Computed values

Ti₂HfScSb₂ [I4mm]; DFT (PBEsol); ΔHf: -0.66 eV/atom
PaIn [P4/mmm]; DFT-LDA; ΔHf: -0.07 eV/atom
MgS [F4̄3m]; a thermal average over PBEsol's bands (fitted to HSE06's, with spin-orbit coupling); hole conductivity effective mass (HSE06 bands): 1.855 m_e
PtPb₂O₆ [Pnnm], temperature: 300; Boltzmann equation in PET-MAD, on a structure that the potential relaxed and DFT didn't (remark: without scattering by electrons); lattice thermal conductivity along the b axis at 300 K from the Boltzmann transport equation with a machine-learning potential: 5.42 W/(m K); κL along c at 300 K (MLIP-BTE): 2.87 W/(m K)
AlRbF₄ [Pmmn]; hybrid DFT (HSE06); calculated Eg: 9.58 eV
Cd₂AgBS₄ [Pmn2₁]; DFT (r2SCAN); G-modulus: 24 GPa; Young modulus: 63 GPa
La3Mg4Si4 [Immm], (110) surface; DFT (r2SCAN); WF: 2.61 eV
In₃CdCs [I4mm]; r²SCAN+rVV10, with independent particles; extinction coefficient k of the film at 193 nm: 1.39; thin-film refractive index (n) at λ = 193 nm: 0.50
Cs₃O₄ [Fdd2]; r²SCAN+rVV10 (remark: the magnetic order is undecided); magnetization M: 0.14 μB/atom
Hg₄MgTe₅ [I4̄]; r²SCAN+rVV10; G-modulus: 13 GPa; Young modulus: 36 GPa
Zn₃Mg₂SeS₄ [I4̄m2]; hybrid DFT (HSE06); calculated Eg: 3.47 eV
(001) RbSF₅ surface [Pnma]; r²SCAN+rVV10; surface energy: 0.20 J/m²
Y4Ir7Ge6 [Im-3m]; r²SCAN, for the best-conducting or the mean polarisation (remark: above a zero of ε1 at 0.65 eV that is too damped to count); lowest plasmon energy for the electric field along the most conductive direction or averaged over directions: 17.48 eV
gamma-GaSe [R3m]; Boltzmann equation in r²SCAN+D4; r2SCAN BTE coherent share of κ_lat at 300 K: 0.17 %; isotropically averaged lattice contribution to the thermal conductivity at 300 K (vdW-corrected r2SCAN): 18.3 W/(m K); average phonon linewidth-to-frequency ratio at 300 K from the Boltzmann transport equation with r2SCAN: 0.68 %; lattice thermal conductivity along the least conductive direction at 300 K (BTE, r2SCAN): 1.77 W/(m K); max-to-min anisotropy ratio of the phonon thermal conductivity at 300 K from r²SCAN BTE calculations: 15.09 [observed: GaSe (P-6m2): thermal conductivity = 2 W/(m K) (single crystal, along c, 300 K, read from curves of Guseinov & Rasulov 1966)]
Zn₃Au₃Ag₂ [Immm]; DFT (r2SCAN); atomic volume: 16.0 Å³/atom
MnNiY₂O₆ [P2₁/c]; DFT (r2SCAN); ΔHf: -2.86 eV/atom
TlPd₆Mg [I4mm]; DFT (r2SCAN); plasma frequency anisotropy ωp,mid/ωp,max along the principal axes: 1; total solar absorptance of a smooth, flat surface: 35 %; light transmittance τv of a layer of thickness 10 nm under daylight illumination: 23 %; localised surface plasmon Q factor (−ε1/ε2) for 633 nm light: 0.38; reflectance at 633 nm: 62 %; 633 nm reflectivity contrast between light polarizations: 1 points
Ruddlesden–Popper Nb₂SrLi₂O₇ [Cmcm]; DFT (r2SCAN); G-modulus: 77 GPa; Young modulus: 191 GPa
WTa₈ [I4/mmm]; the Boltzmann equation for a metal (on r²SCAN's electron-phonon coupling, with PBEsol's spin-orbit correction); electronic mean free path ℓ at T = 300 K from r²SCAN, with any spin–orbit coupling correction included: 3.5 nm; phonon-limited electrical resistivity at 300 K (r2SCAN, including any spin-orbit correction): 19.60 uOhm cm; ρ(300 K) for 8 nm × 8 nm wire (r2SCAN, SOC-corrected where applicable): 18.8 uOhm cm; τ_Drude (300 K, r2SCAN, SOC-corrected where applicable): 5.7 fs; ratio of the resistivity along the least conductive direction to that along the most conductive: 1.74; intrinsic (phonon-limited) resistivity along the easy transport direction at 300 K: 14.03 uOhm cm
Mo₂RuSe₄ [P1̄]; DFT (r2SCAN); phononic thermal conductivity κph parallel to the crystallographic a axis at 300 K from the BTE at the r2SCAN level: 9.72 W/(m K); phonon thermal conductivity along b at 300 K from r²SCAN Boltzmann transport calculations: 9.64 W/(m K); κL,c(300 K) from DFT (r2SCAN) + phonon BTE: 8.40 W/(m K); phonon mean free path at 50% cumulative lattice thermal conductivity at 300 K (BTE, r2SCAN): 157.7 nm; isotope-pure κph at T = 300 K, averaged over directions (BTE, r2SCAN): 9.44 W/(m K); proportion of heat-carrying phonon scattering due to four-phonon interactions in an r2SCAN BTE calculation at 300 K: 1.7 %
CuPt-ordered AlGaAs₂; evGW0; calculated Eg: 2.07 eV
AgCNTe [R3m]; hybrid DFT (HSE06); atomic volume: 30.2 Å³/atom
BiHoO₃ [R3c]; hybrid DFT (HSE06) (remark: 4f levels left out); calculated direct gap Eg^dir: 4.50 eV
Bi12TiO20 [I23]; DFT (r2SCAN); CB to CB+1 separation ΔE at the CBM k-point: 0.00 eV; minimum splitting between the top two valence bands near the VBM: 0.00 eV; mh* along the lightest direction: 1.37 m_e; hole effective mass in the heaviest direction: 1.37 m_e; energy separation between the VBM and the opposite-spin valence band edge: 0.00 eV; VB1–VB2 splitting at the VBM: 0.00 eV
Y2GaP [Cmcm]; Boltzmann equation in r²SCAN (remark: without scattering by electrons; metallic, and in good metals electrons carry most of the heat; the lattice part leaves out scattering by electrons, so may be too high); κe at 300 K (Wiedemann–Franz, r2SCAN): 19.00 W/(m K); max-to-min anisotropy ratio of the phonon thermal conductivity at 300 K from r²SCAN BTE calculations: 2.89; lattice thermal conductivity along the least conductive direction at 300 K (BTE, r2SCAN): 4.44 W/(m K); r2SCAN direction-averaged lattice thermal conductivity κL at 300 K: 9.4 W/(m K)
RhY₂Si₂ [C2/m]; DFT (r2SCAN); bulk modulus B: 110 GPa
AlInV₄C₂ [P6̄m2]; DFT (r2SCAN); atomic volume: 12.6 Å³/atom
PtLuGe [Pnma]; DFT (r2SCAN); Δω = ω(compressed) − ω0 of the highest Raman-active mode at 1% linear compression: 11.9 cm⁻¹
Al₂Ga₄O₉ [C2/m]; hybrid DFT (HSE06); magnetization M: 0.00 μB/atom
ZrS [P4/nmm]; DFT (r2SCAN); ρ_calc: 5.69 g/cm³; energy relative to competing phases: 197 meV per atom; DOS(EF): 0.67 per eV per atom
InGaAsP [R3m]; r²SCAN+rVV10; G-modulus: 39 GPa; Young modulus: 100 GPa
Ba2RhAg [P63/mmc]; vdW-DF3-opt2; magnetization M: 0.00 μB/atom